DFT results

Boltzmann equation in PET-MAD, on a structure that the potential relaxed and DFT didn't gives KCdSb (space group Pbca) (temperature: 300) a share of the lattice thermal conductivity that is tunnelling between modes at 300 K by the Boltzmann equation in a learned potential of 20.00 %, a share of the heat-carrying phonons' scattering that is by four-phonon collisions at 300 K by the Boltzmann equation in a learned potential of 7.0 %, a free path beyond which half of the heat is carried at 300 K by the Boltzmann equation in a learned potential of 15.3 nm, a lattice thermal conductivity along a at 300 K by the Boltzmann equation in a learned potential of 0.83 W/(m K), a lattice thermal conductivity along b at 300 K by the Boltzmann equation in a learned potential of 0.88 W/(m K) and a lattice thermal conductivity along c at 300 K by the Boltzmann equation in a learned potential of 0.69 W/(m K). Experimentally, KCdSb (P4/nmm) has a thermal conductivity of 0.82 W/(m K) (polycrystal, 300 K, less the electrons' part).
Boltzmann equation in PET-MAD, on a structure that the potential relaxed and DFT didn't gives Cs<sub>4</sub>Cu<sub>2</sub>HgO<sub>4</sub> (space group C2/m) (temperature: 300) a share of the lattice thermal conductivity that is tunnelling between modes at 300 K by the Boltzmann equation in a learned potential of 45.00 %, a share of the heat-carrying phonons' scattering that is by four-phonon collisions at 300 K by the Boltzmann equation in a learned potential of 16.0 %, a free path beyond which half of the heat is carried at 300 K by the Boltzmann equation in a learned potential of 3.9 nm, a lattice thermal conductivity along a at 300 K by the Boltzmann equation in a learned potential of 0.45 W/(m K), a lattice thermal conductivity along b at 300 K by the Boltzmann equation in a learned potential of 0.44 W/(m K) and a lattice thermal conductivity along c at 300 K by the Boltzmann equation in a learned potential of 0.45 W/(m K).
Boltzmann equation in PET-OMat, on a structure that the potential relaxed and DFT didn't gives KCoO<sub>2</sub> (space group P4/nmm) (temperature: 300) a share of the lattice thermal conductivity that is tunnelling between modes at 300 K by the Boltzmann equation in a learned potential of 3.00 %, a share of the heat-carrying phonons' scattering that is by four-phonon collisions at 300 K by the Boltzmann equation in a learned potential of 15.0 %, a free path beyond which half of the heat is carried at 300 K by the Boltzmann equation in a learned potential of 15.2 nm, a lattice thermal conductivity along a at 300 K by the Boltzmann equation in a learned potential of 7.86 W/(m K), a lattice thermal conductivity along b at 300 K by the Boltzmann equation in a learned potential of 7.86 W/(m K) and a lattice thermal conductivity along c at 300 K by the Boltzmann equation in a learned potential of 3.81 W/(m K).
Boltzmann equation in PET-MAD, on a structure that the potential relaxed and DFT didn't predicts that ZrSiO<sub>4</sub> (space group I4<sub>1</sub>/amd) (temperature: 300) has a share of the lattice thermal conductivity that is tunnelling between modes at 300 K by the Boltzmann equation in a learned potential of 2.00 %, a share of the heat-carrying phonons' scattering that is by four-phonon collisions at 300 K by the Boltzmann equation in a learned potential of 4.0 %, a free path beyond which half of the heat is carried at 300 K by the Boltzmann equation in a learned potential of 49.7 nm, a lattice thermal conductivity along a at 300 K by the Boltzmann equation in a learned potential of 20.23 W/(m K), a lattice thermal conductivity along b at 300 K by the Boltzmann equation in a learned potential of 20.23 W/(m K) and a lattice thermal conductivity along c at 300 K by the Boltzmann equation in a learned potential of 29.70 W/(m K). As measured, it has a thermal conductivity of 0.0401 W/(cm K) (zircon, single crystal, in the basal plane, 318.7 K, natural crystal with some impurity) and a thermal conductivity of 4.8 W/(m K) (zircon, along c, 298 K).